Calculated properties

Fe₂MnGeN in I4/mcm, No. 140; MACE-MPA-0 (machine-learned potential) (remark: not the ground state); ΔH_f: -0.17 eV atom⁻¹
LaIrSbO in P4/nmm, No. 129; PBEsol; ΔH_f: -1.75 eV atom⁻¹
chalcopyrite BeSiAs2 in I-42d; PBEsol; ΔH_f: -0.20 eV atom⁻¹
Pb₄SeTe₃ in Cmmm, No. 65; MS2 (remark: doubtful: it includes the strain energy of another functional's geometry); ΔH_f: -0.39 eV atom⁻¹
InAl₂B₂As₅ in R3m, No. 160; PBEsol; ΔH_f: 0.05 eV atom⁻¹
ZrPt₄S₅Se₅ in Cm, No. 8; rVV10; ΔH_f: -0.61 eV atom⁻¹
Hf₂Ti₂SnS₁₀ in C2/m, No. 12, two-dimensional crystal, 1 layer; HSE06+D3(BJ) (remark: doubtful: it includes the strain energy of another functional's geometry); ΔH_f: -1.34 eV atom⁻¹
Hf₃ZrTa₂W₂Si₄ in Pm, No. 6; BLYP (remark: doubtful: it includes the strain energy of another functional's geometry); ΔH_f: -0.52 eV atom⁻¹
Ta₂Nb₅Co₆ in R3̄m, No. 166; r2SCAN; ΔH_f: -0.11 eV atom⁻¹
SiTe₂ in Ibam, No. 72; LDA (remark: doubtful: it includes the strain energy of another functional's geometry); ΔH_f: 0.06 eV atom⁻¹
Pd₅Cu₂Sb in I4/mmm, No. 139; PBEsol; ΔH_f: -0.28 eV atom⁻¹
LaScZnIn in P4₂/mmc, No. 131; r2SCAN; ΔH_f: -0.34 eV atom⁻¹
TaRh3 in P63/mmc; r²SCAN+rVV10 (remark: doubtful: it includes the strain energy of another functional's geometry); ΔH_f: -0.61 eV atom⁻¹
Cd2GeSiP4 in I-4; r²SCAN+rVV10; ΔH_f: -0.21 eV atom⁻¹
BaMgCu in P4/nmm, No. 129; r2SCAN; ΔH_f: -0.01 eV atom⁻¹
Ca₂RuH₆ in Fm3̄m, No. 225; RPA@r²SCAN; ΔH_f: -0.62 eV atom⁻¹
YSc₃C₂S₂ in P3m1, No. 156; PET-OMAD-S (machine-learned potential); ΔH_f: -1.37 eV atom⁻¹
PdAu₂ in R3̄m, No. 166; r²SCAN+SOC (remark: doubtful: it includes the strain energy of another functional's geometry); ΔH_f: -0.06 eV atom⁻¹
BaO₃ in Aea2, No. 41; r2SCAN; ΔH_f: -1.47 eV atom⁻¹
ZrTiN₂ in I4₁/amd, No. 141; SCAN+rVV10 (remark: doubtful: it includes the strain energy of another functional's geometry); ΔH_f: -1.98 eV atom⁻¹
HfZrSeTe₃ in Cm, No. 8; SCAN+rVV10 (remark: doubtful: it includes the strain energy of another functional's geometry); ΔH_f: -1.05 eV atom⁻¹
La₂O₃ in Pnma, No. 62; PBEsol; ΔH_f: -3.41 eV atom⁻¹ [experiment: La2O3 (A-type hexagonal, P-3m1): formation enthalpy -1793.7 kJ/mol]
ZnSc2Se4 in Fd-3m; PBEsol; ΔH_f: -1.40 eV atom⁻¹
CsRbSnBr₆ in F4̄3m, No. 216; MACE-MPA-0+D3(BJ) (machine-learned potential); ΔH_f: -1.56 eV atom⁻¹
Mg2Hf2SbAs in Cmcm; HSE06; ΔH_f: -0.54 eV atom⁻¹
In₄GaB₃Sb₈ in P3m1, No. 156; r²SCAN-L; ΔH_f: 0.23 eV atom⁻¹
Cu₂STe in P4mm, No. 99, two-dimensional crystal, 1 layer; rev-vdW-DF2; ΔH_f: -0.02 eV atom⁻¹
LaAgCu in C2/m, No. 12; PBEsol; ΔH_f: -0.21 eV atom⁻¹
Cu4ZnHgSn2Se6Te2 in Cm; GAM (remark: doubtful: it includes the strain energy of another functional's geometry); ΔH_f: -0.14 eV atom⁻¹
RhAl₃S₆ in R3̄, No. 148; PBEsol; ΔH_f: -0.93 eV atom⁻¹
CsO₄I in I4₁/amd, No. 141; WC (remark: doubtful: it includes the strain energy of another functional's geometry); ΔH_f: -0.58 eV atom⁻¹
Cu₂GeSe₃ in Cmc2₁, No. 36; r2SCAN; ΔH_f: -0.29 eV atom⁻¹ [experiment: Cu2GeSe3 (Cc): formation enthalpy -173.9 kJ/mol (powder, 298 K, EMF with a solid Cu+ electrolyte)]